Simulation summary

crystal	space group	system	theory	remark	result	experiment
CuNi3O	Pm-3m	-	r²SCAN	-	atomic volume 10.5 A^3/atom	-
Nb2CH2	P-3m1	-	GGA-PBEsol	-	B0 226 GPa	-
PtHoGe	Pnma	-	r²SCAN	-	atomic volume 19.1 A^3/atom	-
Ni15RhSi8O32	P-1	-	r2SCAN+U	-	density 5.41 g/cc; E_compound − E_competing phases 31 meV per atom	-
Gd2Si2O7 (gadolinium pyrosilicate)	P21/c	point defect Mn_i	r²SCAN	-	binding energy Eb of one inserted Mn atom -4.61 eV; relaxation volume of one Mn interstitial 18.6 Å^3; change in total magnetic moment of the cell on adding one Mn atom 3 μ_B	-
PbSi7N10	Pc	-	r²SCAN	-	calculated band gap 3.22 eV	-
monoclinic fergusonite lutetium niobate	-	-	r²SCAN	-	formation energy per atom -3.43 eV/atom	-
Rh4Ti(3 1 2) slab	I4/m	-	r²SCAN	-	surface energy γ 2.51 J/m²	-
Ca2ZnSi2O7	P-421m	(102) surface	r²SCAN	-	surface energy γ 1.07 J/m²	-
AlInTe3	Cc	-	the study of doping limits (r2SCAN, against HSE06's band edges)	-	n-type doping limit below the CBM 0.07 eV	-
Ti5Mg4SiO16	Cm	-	r2SCANh	-	atomic volume 10.5 A^3/atom	-
Sn2CaI6(0001) slab	R-3m	-	DD-RSH-CAM, as a correction to r2SCAN+rVV10	-	electron affinity (EA) from the DD-RSH-CAM hybrid functional 3.37 eV; E_vac − E_VBM (DD-RSH-CAM, lowest-energy surface) 6.39 eV	-
InPt7Si2	I4/mmm	-	r²SCAN	-	density 16.20 g/cc; E_compound − E_competing phases -11 meV per atom; atomisation energy per atom 5.79 eV/atom; density of states at the Fermi level 0.28 per eV per atom	-
AlFe3Lu2(10-11) slab	R-3m	-	r²SCAN	-	surface energy γ 1.82 J/m²	-
Zn2Ge2AsP3(4 0 -1) slab	C2	-	r²SCAN	-	surface energy γ 0.88 J/m²	-
orthorhombic CoLa2O4(1 0 0) slab	-	-	r²SCAN	-	ionisation energy 3.93 eV	-
γ-brass Cd8Ag5	-	-	r2SCAN+rVV10	-	atomic volume 18.9 A^3/atom	volume = 19.00 Å³/atom (diffraction)
hexagonal elpasolite AlNaCs2F6	R-3m	-	r²SCAN	-	self-trapped hole (STH) level above Ev 4.03 eV; self-trapping energy EST of a hole 1.602 eV	-
CrNi12Zn3	P4/mmm	-	r²SCAN	-	B0 193 GPa	-
V4Ti2O9	P-3c1	-	r²SCAN	-	theoretical specific capacity for lithium insertion 117 mAh/g	-
Cu3Sc(1 0 0) slab	Pm-3m	-	the study of adsorption in HSE06 (starting from r2SCAN's structures)	-	adsorption energy E_ads of S at the HSE06 level -2.973 eV	-
ThSiO4	P21/c	-	HSE	-	calculated smallest direct gap 7.08 eV; density 7.25 g/cc; E_compound − E_competing phases 28 meV per atom	density = 7.18 g/cm³ (huttonite (monazite group), calculated from X-ray cell)
Zr8C4N3	R-3m	-	r²SCAN	-	B0 220 GPa	-
Zn2SiTe4	I-42m	-	HSE	-	calculated band gap 1.96 eV	-
Sc2SbS(0 1 3) slab	Pnma	-	r2SCAN+rVV10	-	surface energy γ 1.12 J/m²	-
L12 Co3Ta	-	-	PET-OMATPES, in a cluster expansion on structures that the potential relaxed and DFT didn't	-	order–disorder transition temperature from an MLIP-based cluster expansion 2970 K; temperature for complete loss of chemical long-range order from an MLIP cluster expansion (CE) 3020 K; fraction of antisite defects at 1000 K (ML potential cluster expansion) 0.0 %; chemical ordering energy from a cluster expansion fitted to a machine-learning potential 158 meV per atom	-
ordered Hf0.75Zr0.25N	P63/mmc	point defect Cl_i	r²SCAN	with one N atom pushed out of its site	relaxation volume of one Cl interstitial 22.9 Å^3	-
Cr3Ir7	C2/m	(100) surface	r²SCAN	-	surface energy γ 2.79 J/m²	-
ZnSr2S3	Pnma	-	r²SCAN	-	density 3.94 g/cc; E_compound − E_competing phases 36 meV per atom; atomisation energy per atom 4.25 eV/atom	-
ThCeCN	P4/mmm	-	r²SCAN	-	formation energy per atom -1.03 eV/atom	-
Ca2TlCl5	Cmcm	-	r2SCAN+U, scaled to measurement	-	Eem(Mn²⁺) from r²SCAN+U 1.93 eV	-
CrCa7Si8Te8O48	C2	-	r2SCANh	-	formation energy per atom -2.25 eV/atom	-